Simulation summary

1. BaAuZn2Si [I4mm]: GGA-PBEsol (remark: without LO-TO splitting) highest zone-center phonon frequency 263 cm-1
2. Zr2WMo3 [R-3m]: vdW-DF3-opt1 density of states within about 0.4 eV of the Fermi level 0.617 states/eV per atom
3. Ca2IrPdZn(1 0 0) surface [Imm2], 6.2 Å thick layer: GGA-PBEsol surface energy 1.3 J/m2
4. Ba3SrO8 [Immm]: GGA-PBEsol (remark: doubtful: the cell and its end members may not have kept one structure) energy of mixing from BaO2 and SrO2 in the I4/mmm structure 12.01 meV/atom
5. Ta2S3 [P6322], Hf substituting for Ta (site 1 of 3), 1 in 24: TM (remark: doubtful: it includes the strain energy of another functional's geometry) substitution energy -1.1 eV
6. K4H3F [Pm-3m], neutral F vacancy, 32-atom cell, from the pure elements: SevenNet-l3i5 (machine-learned potential) formation energy 5.3 eV
7. Hf4IrAu [P4/mmm], (110) surface, 6.8 Å film: r2SCAN+D3(BJ) density of states within about 0.2 eV of the Fermi level 0.914 states/eV per atom
8. YSc2Pd3 [P4/mmm]: BEEF-vdW (remark: doubtful: it includes the strain energy of another functional's geometry) formation energy -0.9 eV/atom
9. V6PtGa [Pm-3], Va_{Ga}^×, 32 atoms/cell: r²SCAN mean outward shift of the defect site's first shell of neighbours -0.015 Å, largest shift of a host atom 0.024 Å
10. KLiCrO4 [I-4], (100) surface, 13.8 Å film: PBEsol+U electron affinity 3.2 eV
11. CoGa2 [Cmcm]: GGA-PBEsol (remark: without LO-TO splitting) highest zone-center phonon frequency 285 cm-1
12. TaMnB4 [P6/mmm], B_{Mn}^×, 48 atoms/cell: r²SCAN (remark: doubtful) net spin moment of the cell 0.944 μB
13. AgCuS [Cmcm], Se substituting for S, 1 in 8: r2SCAN+D3(BJ)+SOC calculated widest gap near the Fermi level 0.435 eV, calculated gap between filled and empty levels 0.435 eV; vs measured: undoped AgCuS (room-temperature orthorhombic (beta), Cmc21): band gap 0.9 eV (optical diffuse reflectance)
14. FeCoPI [Pmm2], nanosheet, 1 ML: rev-vdW-DF2 density of states within about 0.2 eV of the Fermi level 0.615 states/eV per atom
15. CdCN2(10-10) surface [R-3m], 6.1 Å thick layer: DFT-LDA electron affinity 5.0 eV
16. BaSr2RhO5(1 0 0) surface [Immm], 3.8 Å thick layer: SevenNet-0 (machine-learned potential) surface energy 0.6 J/m2
17. Li2MgTiO4 [I-4m2], Ti_{Mg}^×, 40 atoms/cell: GGA-PBEsol calculated widest gap near the Fermi level 2.672 eV, calculated gap between filled and empty levels 0.000 eV
18. TiTe2 [P6_3mc], Vac_{Te}^× (site 2 of 2), 24-atom supercell, Te-rich conditions: r2SCAN+D3(BJ) formation energy 2.8 eV
19. HfNbVMoO6 [R3]: SCAN+rVV10 (remark: doubtful) net magnetic moment 0.3 μB/atom
20. SbBrCl3 [P1]: RS-DDH (remark: doubtful) calculated widest gap near the Fermi level 3.381 eV
21. BaSrZnAl(11-20) surface [R3m], 6.7 Å thick layer: r²SCAN mean distance to the nearest neighbour 2.937 Å, distance between the film's outermost nuclei 4.902 Å, shortest distance between two atoms 2.501 Å
22. NiHfAs2(1 0 0) surface [P4/nmm], 7.6 Å thick layer: HISS work function 4.8 eV
23. Ta2Co [I4/mcm], Pb_{Co}, 1/8 substitution: vdW-DF-cx (remark: doubtful: it includes the strain energy of another functional's geometry) substitution energy 3.5 eV
24. MgGa2Al2 [I4/mmm]: GGA-PBEsol formation energy 0.0 eV/atom